Calculated properties

ZrPCl (P3m1), under +2.4% of biaxial strain in the (0001) plane / PBE+D3(BJ) / cell parameter a: 3.744 Å / unit cell dimension c: 5.867 Å
PbMgSeTe (R3m) / DFT (r2SCAN) / cell parameter a: 4.247 Å / unit cell dimension c: 21.31 Å
L12 NbCo3 (Pm-3m, #221), Ta(Nb), 1 in 8 / DFT-PBEsol / cell parameter a: 3.584 Å / average distance from the dopant site to its 12 nearest neighbors: 2.536 Å / volumetric strain based on volume per atom: 0.065 %
ordered Ga0.5Al0.5N (R3m, #160), Pb(Al), 1 in 7 / DFT-PBEsol / cell parameter a: 3.190 Å / unit cell dimension c: 15.56 Å / average distance from the dopant site to its 4 nearest neighbors: 2.258 Å / volumetric strain based on volume per atom: 4.665 %
MoReS2Te2 (Imm2, #44) / DFT (r2SCAN) / cell parameter a: 7.034 Å / b: 7.364 Å / unit cell dimension c: 10.28 Å
mullite-type Bi2Al4O9, Pb(Bi), 1 in 4 / DFT (r2SCAN) / cell parameter a: 7.688 Å / b: 8.142 Å / unit cell dimension c: 5.708 Å / average distance from the dopant site to its 4 nearest neighbors: 2.270 Å / volumetric strain based on volume per atom: -0.118 %
ordered GaSe0.5S0.5 (P3m1, #156) / PBE+D3(BJ) / cell parameter a: 3.695 Å / unit cell dimension c: 31.26 Å
Si3CGe2 (Imm2, #44), P(Ge), 10% P / DFT-PBEsol / cell parameter a: 3.633 Å / b: 10.88 Å / unit cell dimension c: 5.095 Å / average distance from the dopant site to its 4 nearest neighbors: 2.325 Å / volumetric strain based on volume per atom: -0.920 %
MgCdZnO3 (P3m1, #156), La(Mg), 1 in 4 / DFT-PBE / cell parameter a: 3.434 Å / unit cell dimension c: 8.522 Å / average distance from the dopant site to its 4 nearest neighbors: 2.278 Å / volumetric strain based on volume per atom: 5.372 %
CuCrSe2 (R3m), Co substituting for Cu, 14.3% Co / DFT (r2SCAN) / cell parameter a: 3.729 Å / unit cell dimension c: 19.04 Å / average distance from the dopant site to its 5 nearest neighbors: 2.455 Å / volumetric strain based on volume per atom: 0.052 %
ordered GeS0.2Te0.8 (Cm, #8) / DFT-PBE / cell parameter a: 7.593 Å / b: 4.151 Å / unit cell dimension c: 16.97 Å
TiCoSb (R3m, #160), Te(Sb), under -2% of biaxial strain in the (111) plane (on the ordered crystal's own axes), 1 in 8 / DFT-PBEsol / cell parameter a: 4.031 Å / unit cell dimension c: 10.27 Å / average distance from the dopant site to its 4 nearest neighbors: 2.480 Å / volumetric strain based on volume per atom: 0.065 %
YNbO4 (P21, #4) / DFT-PBEsol / cell parameter a: 5.162 Å / b: 5.179 Å / unit cell dimension c: 5.335 Å / density ρ: 5.780 g/cm^3 / mean distance to the closest neighbouring atom: 2.016 Å / ∠(a, c) of the conventional cell: 98.05 °; vs experimental value: YNbO4 (C2/c): density 5.52 g/cm³
WSTe, sheet / DFT-PBE / cell parameter a: 3.366 Å / mean distance to the closest neighbouring atom: 2.538 Å / thickness excluding van der Waals radii: 3.394 Å / average nearest-neighbor distance around W (CN = 6): 2.585 Å
WMo2SnTe8 (Pm) / r²SCAN+D3(BJ) / cell parameter a: 6.271 Å / b: 3.540 Å / unit cell dimension c: 14.50 Å
Ta3GeSi5 (C2, #5) / DFT-PBE / cell parameter a: 4.837 Å / b: 8.392 Å / unit cell dimension c: 6.629 Å
ordered W0.25Mo0.75N (P3m1, #156), O(N) (site 8 of 8), 12.5% O / DFT (LDA) / cell parameter a: 2.805 Å / unit cell dimension c: 23.06 Å / average distance from the dopant site to its 6 nearest neighbors: 2.330 Å / volumetric strain based on volume per atom: 1.292 %
In6Ga2Se5S3 (Pm), Br substituting for Se (site 1 of 5), 20% Br / PBE+D3(BJ) / cell parameter a: 6.802 Å / b: 3.909 Å / unit cell dimension c: 16.39 Å / average distance from the dopant site to its 3 nearest neighbors: 2.812 Å / volumetric strain based on volume per atom: 1.042 %
Sn3GeSi2N8 (Pm, #6), Al(Sn) (site 1 of 3), 1 in 6 / DFT-PBE / cell parameter a: 8.214 Å / b: 3.167 Å / unit cell dimension c: 8.210 Å / average distance from the dopant site to its 4 nearest neighbors: 1.919 Å / volumetric strain based on volume per atom: -3.486 %
delafossite PtCoO2 / DFT-PBEsol / cell parameter a: 2.806 Å / unit cell dimension c: 17.73 Å / density ρ: 11.79 g/cm^3 / mean distance to the closest neighbouring atom: 1.912 Å / shortest interatomic distance d_min: 1.886 Å; vs experimental value: a = 2.82, c = 17.8 Å (delafossite)
Li7Sn2 (Cmmm, #65) / DFT-PBEsol / cell parameter a: 9.726 Å / b: 13.69 Å / unit cell dimension c: 4.661 Å; vs experimental value: a = 9.8, b = 13.8, c = 4.75 Å (diffraction, on the paper's own axes)
CuInTe2 (I-42d) / DFT-PBE / cell parameter a: 6.294 Å / unit cell dimension c: 12.64 Å / density ρ: 5.751 g/cm^3 / mean distance to the closest neighbouring atom: 2.672 Å / shortest interatomic distance d_min: 2.608 Å; vs experimental value: a = 6.196, c = 12.416 Å (powder XRD), density 6.1 g/cm³ (chalcopyrite)
InNa3O2 (Pmmm, #47) / DFT (r2SCAN) / cell parameter a: 3.368 Å / b: 4.419 Å / unit cell dimension c: 6.853 Å
In2Al3Sb5 (Cm), Pb substituting for Al (site 1 of 3), 1 in 9 / DFT-PBE / cell parameter a: 7.908 Å / b: 4.563 Å / unit cell dimension c: 18.72 Å / average distance from the dopant site to its 4 nearest neighbors: 3.000 Å / volumetric strain based on volume per atom: 2.847 %